Calculated properties

formula; space group; theory; result; lab value
NbTaScCaO3N3; R3; HSE06; "electronic permittivity 6.63; lowest optical vibration at Γ 69 cm⁻¹; highest vibration at Γ, with the longitudinal shift 973 cm⁻¹"; -
strontium cyanamide; I4/mcm; r2SCANh; "electronic permittivity 3.50; lowest optical vibration at Γ 120 cm⁻¹; highest vibration at Γ, with the longitudinal shift 2133 cm⁻¹"; -
HfGeC6; P63mc; r2SCAN; "electronic permittivity 6.69; lowest optical vibration at Γ 50 cm⁻¹; highest vibration at Γ, with the longitudinal shift 1989 cm⁻¹; mean frequency of the polar vibrations 192 cm⁻¹"; -
Ga3AlN4; Cm; r2SCAN; "electronic permittivity 5.07; lowest optical vibration at Γ 152 cm⁻¹; highest vibration at Γ, with the longitudinal shift 796 cm⁻¹; mean frequency of the polar vibrations 564 cm⁻¹"; -
BeNaB3O6; Pna21; r2SCAN; "electronic permittivity 2.33; lowest optical vibration at Γ 60 cm⁻¹; highest vibration at Γ, with the longitudinal shift 1585 cm⁻¹; mean frequency of the polar vibrations 147 cm⁻¹"; -
In3AgSb2Te2; P-4m2; HSEsol; "electronic permittivity 11.37; lowest optical vibration at Γ 35 cm⁻¹; highest vibration at Γ, with the longitudinal shift 195 cm⁻¹"; -
orthorhombic lanthanum lutetium oxide; -; HSE06; "electronic permittivity 4.06; lowest optical vibration at Γ 75 cm⁻¹; highest vibration at Γ, with the longitudinal shift 632 cm⁻¹"; -
V7SbO20; P1; r2SCAN; electronic permittivity 5.56; -
Cs2LuGaO4; I-4; r2SCANh; "electronic permittivity 3.10; lowest optical vibration at Γ 48 cm⁻¹; highest vibration at Γ, with the longitudinal shift 787 cm⁻¹"; -
rutile SnO2; P42/mnm; r2SCAN; "electronic permittivity 4.12; lowest optical vibration at Γ 120 cm⁻¹; highest vibration at Γ, with the longitudinal shift 764 cm⁻¹"; electronic permittivity 4 (rutile)
NbTa2YLa2O12; C2/c; HSEsol; "electronic permittivity 4.21; lowest optical vibration at Γ 82 cm⁻¹; highest vibration at Γ, with the longitudinal shift 849 cm⁻¹; static birefringence 1.85; lowest polar vibration 149 cm⁻¹"; -
Ti4La4CaO15; P-3c1; PBEsol; "electronic permittivity 6.12; lowest optical vibration at Γ 37 cm⁻¹; highest vibration at Γ, with the longitudinal shift 771 cm⁻¹; mean frequency of the polar vibrations 87 cm⁻¹"; -
sodium niobate; Cmc21; r2SCANh; "electronic permittivity 4.22; lowest optical vibration at Γ -94 cm⁻¹; highest vibration at Γ, with the longitudinal shift 872 cm⁻¹"; -
SnZrN2; R-3m; HSE06; "electronic permittivity 13.92; lowest optical vibration at Γ -203 cm⁻¹; highest vibration at Γ, with the longitudinal shift 559 cm⁻¹"; -
UInBa2S6; P21/c; PBEsol+U, on the structure from r2SCAN; electronic permittivity 7.28; -
NaLiMg(O2)2; Imma; r2SCANh; "electronic permittivity 2.47; lowest optical vibration at Γ -211 cm⁻¹; highest vibration at Γ, with the longitudinal shift 896 cm⁻¹"; -
Ti3Al2MgO10; Amm2; HSE06; "electronic permittivity 3.94; lowest optical vibration at Γ 145 cm⁻¹; highest vibration at Γ, with the longitudinal shift 955 cm⁻¹; static birefringence 2.26; lowest polar vibration 145 cm⁻¹"; -
AlLaN2; I-42d; r2SCAN; "electronic permittivity 6.80; lowest optical vibration at Γ 139 cm⁻¹; highest vibration at Γ, with the longitudinal shift 765 cm⁻¹"; -
titanium dioxide; Pbcn; HSE06; "electronic permittivity 5.98; lowest optical vibration at Γ 40 cm⁻¹; highest vibration at Γ, with the longitudinal shift 856 cm⁻¹"; TiO2 (rutile, P42/mnm): electronic permittivity 7.3 (square of refractive index)
Al7O23P5; P1; r2SCAN; "electronic permittivity 2.14; lowest optical vibration at Γ 33 cm⁻¹; highest vibration at Γ, with the longitudinal shift 1288 cm⁻¹"; -
β-ferrous sulfate; -; HSE06, on the structure from r2SCAN+U; electronic permittivity 2.80; -
BiAsO2S; P21/c; r2SCAN; electronic permittivity 6.67; -
tungsten trioxide; P21/c; r2SCAN; "electronic permittivity 5.24; lowest optical vibration at Γ 47 cm⁻¹; highest vibration at Γ, with the longitudinal shift 1076 cm⁻¹; mean frequency of the polar vibrations 132 cm⁻¹"; WO3 (phase not stated): electronic permittivity 5 (298 K, evaporated film)
Hf3GeO8; I-42m; r2SCAN; "electronic permittivity 4.52; lowest optical vibration at Γ 89 cm⁻¹; highest vibration at Γ, with the longitudinal shift 795 cm⁻¹; mean frequency of the polar vibrations 168 cm⁻¹"; -
indium arsenide; -; HSEsol; "electronic permittivity 12.09; lowest optical vibration at Γ 219 cm⁻¹; highest vibration at Γ, with the longitudinal shift 242 cm⁻¹"; electronic permittivity 12.25
IrNiFe2TaTi3As4; Pmm2; r2SCAN; "electronic permittivity 19.24; lowest optical vibration at Γ 77 cm⁻¹; highest vibration at Γ, with the longitudinal shift 380 cm⁻¹"; -
cubic perovskite barium zirconate; -; HSEsol; "electronic permittivity 4.29; lowest optical vibration at Γ 103 cm⁻¹; highest vibration at Γ, with the longitudinal shift 717 cm⁻¹; least principal static permittivity 51.3; mean frequency of the polar vibrations 123 cm⁻¹"; electronic permittivity 4
AlZnON; Pna21; r2SCANh; "electronic permittivity 4.00; lowest optical vibration at Γ 116 cm⁻¹; highest vibration at Γ, with the longitudinal shift 902 cm⁻¹"; -
MoO3; Pmc21; r2SCAN; "electronic permittivity 5.28; lowest optical vibration at Γ -27 cm⁻¹; highest vibration at Γ, with the longitudinal shift 1025 cm⁻¹"; MoO3 (Pnma): electronic permittivity 5.31
NaThAgAs2; P-3m1; HSEsol; "electronic permittivity 11.28; lowest optical vibration at Γ 26 cm⁻¹; highest vibration at Γ, with the longitudinal shift 218 cm⁻¹"; -
ScY3O6; R-3; r2SCAN0; "electronic permittivity 3.49; lowest optical vibration at Γ 112 cm⁻¹; highest vibration at Γ, with the longitudinal shift 675 cm⁻¹"; -
SmAcBe2O5; P21/c; r2SCAN; "electronic permittivity 4.02; lowest optical vibration at Γ -41 cm⁻¹; highest vibration at Γ, with the longitudinal shift 919 cm⁻¹"; -